Simulation summary

CdSnAsSb [R3m, No. 160], +3% uniaxial strain along [0001] by DFT-r2SCAN -> lattice parameter a 4.455 Å, c-axis lattice parameter 22.56 Å, theoretical density 5.496 g/cc, average distance from each atom to its closest neighbor 2.673 Å, minimum first-shell coordination distance d$_{min}$ of As 2.592 Å, longest As–X distance (X = first-shell neighbor) 2.625 Å
Li$_{4}$AuBr$_{5}$ (lithium gold bromide) [R3m, No. 160] by PET-OMat-S (machine-learned potential) -> atomic volume 26.7 Å³/atom
ZnSb$_{2}$S [R3m, No. 160] by GAM (remark: doubtful: it includes the strain energy of another functional's geometry) -> E$_{f}$ -0.18 eV atom⁻¹
Cu$_{2}$S (copper sulfide) [C2/m, No. 12] by HSE06+D3(BJ) -> atomic volume 13.9 Å³/atom [experiment: Cu2S (P43212): volume 15.02 Å³/atom (diffraction)]
Sc$_{3}$BiSbTe [C2/c, No. 15] by PET-OMat-S (machine-learned potential) -> E$_{f}$ -0.92 eV atom⁻¹
Sr$_{2}$NH [P-3m1, No. 164] by vdW-DF2 -> E$_{f}$ -0.98 eV atom⁻¹
Mg$_{3}$Hg$_{5}$S$_{5}$Te$_{3}$ [P3m1, No. 156] by PET-OMat-S (machine-learned potential) -> lowest optical phonon frequency at Γ (imaginary shown as negative) 12.81 cm⁻¹
Ba2AlTaO6 [P4/mmm] by PET-OMAD-S (machine-learned potential) (remark: without LO-TO splitting) -> top zone-centre optical mode 693 cm⁻¹
Sn6Si3Ge [R3m], +1% uniaxial strain along [11-20] by GFN1-xTB (tight binding) (remark: without LO-TO splitting) -> top zone-centre optical mode 371 cm⁻¹
BaTa$_{2}$F$_{6}$ (barium tantalum fluoride) [P-31m, No. 162] by DFT-PBEsol -> m$_{e}$* 0.31 mₑ
AlTaO$_{4}$ (aluminum tantalum oxide) [C2/c, No. 15] by MACE-MPA-0 (machine-learned potential) (remark: doubtful) -> atomic volume 9.9 Å³/atom [experiment: AlTaO4 (C2/m): volume 11.73 Å³/atom (diffraction)]
BeAu$_{2}$Br$_{4}$ (beryllium gold bromide) [I-42m, No. 121] by DFT-r2SCAN -> m$_{e}$* 0.26 mₑ
Ta-Mo compound TaMo$_{5}$ [Cmmm, No. 65] by EAM (force field) -> atomic volume 15.9 Å³/atom
Ti-Ni-Al compound Ti$_{2}$NiAl$_{8}$ [P4/mmm, No. 123] by HSEsol -> atomic volume 15.0 Å³/atom
HfZrGe$_{2}$O$_{8}$ [Cmmm, No. 65] by PET-MAD-S 1.6 (machine-learned potential) -> shear modulus (VRH average) 124.2 GPa, Young's modulus E in the Hill approximation 316.1 GPa, ν (Hill average) 0.272, polycrystalline P-wave velocity 7.624 km s⁻¹, isotropic aggregate V$_{S}$ 4.264 km s⁻¹, Θ$_{D}$ (elastic) 635.5 K
CuAsS [P-3m1, No. 164], -1.6% biaxial strain in the (10-10) plane by DFT-PBEsol -> lowest optical phonon frequency at Γ (imaginary shown as negative) 49.23 cm⁻¹